1. MgZn5Se2Te4 in P3m1, on the lattice of MgCd5Se2Te4: PET-OMat-S (machine-learned potential) isotropic shear modulus μ (Hill approximation) 13.54 GPa, Hill Young's modulus EH 32.17 GPa, C11 33.78 GPa, C12 12.48 GPa, C13 4.32 GPa, C33 44.85 GPa
2. Co3Rh3Pt2 in Pmm2: MACE-MPA-0 (machine-learned potential) isotropic shear modulus μ (Hill approximation) 103.0 GPa, Hill Young's modulus EH 269.2 GPa, Poisson's ratio from the Hill-averaged bulk and shear moduli 0.306, longitudinal wave speed cL in a polycrystal 5.255 km/s, transverse wave speed cT in a polycrystalline solid 2.777 km/s, θD from elastic constants 387.2 K
3. Re3P in I-4: SevenNet-l3i5 (machine-learned potential) isotropic shear modulus μ (Hill approximation) 29.33 GPa, Hill Young's modulus EH 84.82 GPa, C11 342.5 GPa, C12 219.3 GPa, C13 234.1 GPa, C33 304.6 GPa
4. CdTa2Mo in P4/mmm: PBEsol isotropic shear modulus μ (Hill approximation) 77.13 GPa, Hill Young's modulus EH 202.1 GPa, C11 306.8 GPa, C12 133.0 GPa, C13 143.2 GPa, C33 190.7 GPa
5. LuCo2In in Pmma: PET-OMat-S (machine-learned potential) isotropic shear modulus μ (Hill approximation) 44.59 GPa, Hill Young's modulus EH 115.5 GPa, Poisson's ratio from the Hill-averaged bulk and shear moduli 0.295, longitudinal wave speed cL in a polycrystal 3.952 km/s, transverse wave speed cT in a polycrystalline solid 2.132 km/s, θD from elastic constants 274.2 K
6. FeMoS4Cl in P4/nmm: rVV10 isotropic shear modulus μ (Hill approximation) 8.27 GPa, Hill Young's modulus EH 22.39 GPa, maximum spin magnetic moment on a single atom 2.844 μB, Poisson's ratio from the Hill-averaged bulk and shear moduli 0.353
7. YGaO3 in Imma: r2SCAN isotropic shear modulus μ (Hill approximation) 73.04 GPa, Hill Young's modulus EH 194.3 GPa, Poisson's ratio from the Hill-averaged bulk and shear moduli 0.330, longitudinal wave speed cL in a polycrystal 6.816 km/s, transverse wave speed cT in a polycrystalline solid 3.434 km/s
8. Ti2V6SiGe3 in C2: MACE-MPA-0 (machine-learned potential) isotropic shear modulus μ (Hill approximation) 79.02 GPa, Hill Young's modulus EH 201.6 GPa, Poisson's ratio from the Hill-averaged bulk and shear moduli 0.275, longitudinal wave speed cL in a polycrystal 6.409 km/s, transverse wave speed cT in a polycrystalline solid 3.568 km/s, θD from elastic constants 485.9 K
9. Fe3Co3Pt2 in P4mm: EAM (force field) (remark: doubtful: it relaxed to a cell whose proportions differ from the given one's by over 8%) isotropic shear modulus μ (Hill approximation) 58.35 GPa, Hill Young's modulus EH 160.1 GPa, C11 256.8 GPa, C12 201.9 GPa, C13 194.0 GPa, C33 207.8 GPa
10. Ta5Zn3 in I4/mcm: PET-MAD-S 1.6 (machine-learned potential) isotropic shear modulus μ (Hill approximation) 71.71 GPa, Hill Young's modulus EH 188.1 GPa, C11 280.1 GPa, C12 117.5 GPa, C13 103.5 GPa, C33 289.1 GPa
11. ZrAgGa in P63/mmc: PET-OMat-S (machine-learned potential) isotropic shear modulus μ (Hill approximation) 45.20 GPa, Hill Young's modulus EH 118.2 GPa, C11 197.8 GPa, C12 68.12 GPa, C13 81.35 GPa, C33 106.5 GPa
12. Ta2Sn in P6_3/mmc: SevenNet-0 (machine-learned potential) isotropic shear modulus μ (Hill approximation) 21.27 GPa, Hill Young's modulus EH 61.27 GPa, C11 210.9 GPa, C12 173.4 GPa, C13 114.7 GPa, C33 321.0 GPa
13. Mn2V3GaS8 in R-3m: MACE-MPA-0 (machine-learned potential) (remark: not the ground state) isotropic shear modulus μ (Hill approximation) 27.92 GPa, Hill Young's modulus EH 74.06 GPa, C11 104.8 GPa, C12 46.17 GPa, C13 51.65 GPa, C33 138.3 GPa
14. Cs2NaAgF6 in Fm-3m: SevenNet-0 (machine-learned potential) isotropic shear modulus μ (Hill approximation) 14.71 GPa, Hill Young's modulus EH 37.62 GPa, C11 45.52 GPa, C12 19.68 GPa, C44 16.04 GPa, Poisson's ratio from the Hill-averaged bulk and shear moduli 0.278
15. Ti5Te6Se2 in C2/m: MACE-MPA-0 (machine-learned potential) isotropic shear modulus μ (Hill approximation) 22.90 GPa, Hill Young's modulus EH 57.87 GPa, Poisson's ratio from the Hill-averaged bulk and shear moduli 0.264, longitudinal wave speed cL in a polycrystal 3.498 km/s, transverse wave speed cT in a polycrystalline solid 1.982 km/s, θD from elastic constants 223.0 K
16. Ti3Ru in Immm: PET-OMat-S (machine-learned potential) isotropic shear modulus μ (Hill approximation) 58.42 GPa, Hill Young's modulus EH 153.9 GPa, Poisson's ratio from the Hill-averaged bulk and shear moduli 0.317, longitudinal wave speed cL in a polycrystal 5.818 km/s, transverse wave speed cT in a polycrystalline solid 3.012 km/s, θD from elastic constants 400.2 K
17. Ba4Hf3TiO11 in P4mm: MACE-MPA-0 (machine-learned potential) isotropic shear modulus μ (Hill approximation) 77.56 GPa, Hill Young's modulus EH 195.0 GPa, Poisson's ratio from the Hill-averaged bulk and shear moduli 0.257, longitudinal wave speed cL in a polycrystal 5.656 km/s, transverse wave speed cT in a polycrystalline solid 3.233 km/s, θD from elastic constants 429.8 K
18. MoMnPt4Al2 in P4mm: PET-OMat-S (machine-learned potential) isotropic shear modulus μ (Hill approximation) 60.63 GPa, Hill Young's modulus EH 164.0 GPa, C11 227.1 GPa, C12 169.7 GPa, C13 146.5 GPa, C33 287.5 GPa
19. MgTe in I4/m: PBEsol isotropic shear modulus μ (Hill approximation) 8.49 GPa, Hill Young's modulus EH 23.42 GPa, C11 46.23 GPa, C12 24.86 GPa, C13 16.78 GPa
20. rocksalt BeO: PET-OMAD-S (machine-learned potential) isotropic shear modulus μ (Hill approximation) 134.0 GPa, Hill Young's modulus EH 329.7 GPa, C11 263.0 GPa, C12 174.0 GPa, C44 268.5 GPa, Poisson's ratio from the Hill-averaged bulk and shear moduli 0.230 [measured: BeO (P63mc): shear modulus 168 GPa (isotropic average of measured elastic constants), Young's modulus 345 GPa, Poisson's ratio 0.201 (isotropic average of measured elastic constants)]
21. KCrS2O8 in P-3: MACE-MPA-0 (machine-learned potential) isotropic shear modulus μ (Hill approximation) 25.88 GPa, Hill Young's modulus EH 62.06 GPa, C11 89.13 GPa, C12 7.17 GPa, C13 17.60 GPa, C33 51.95 GPa
22. VFePdNi in P2/m, on the lattice of MnFePdNi: SevenNet-0 (machine-learned potential) isotropic shear modulus μ (Hill approximation) 50.50 GPa, Hill Young's modulus EH 137.2 GPa, Poisson's ratio from the Hill-averaged bulk and shear moduli 0.359, longitudinal wave speed cL in a polycrystal 5.141 km/s, transverse wave speed cT in a polycrystalline solid 2.413 km/s, θD from elastic constants 343.8 K
23. Na2ScSbTe4 in P2/m: PET-OMat-S (machine-learned potential) isotropic shear modulus μ (Hill approximation) 17.09 GPa, Hill Young's modulus EH 42.94 GPa, Poisson's ratio from the Hill-averaged bulk and shear moduli 0.257, longitudinal wave speed cL in a polycrystal 3.284 km/s, transverse wave speed cT in a polycrystalline solid 1.879 km/s, θD from elastic constants 197.8 K
24. SnSi5 in R32: GFN1-xTB (tight binding) isotropic shear modulus μ (Hill approximation) 39.07 GPa, Hill Young's modulus EH 101.2 GPa, C11 140.2 GPa, C12 57.86 GPa, C13 45.23 GPa, C33 161.4 GPa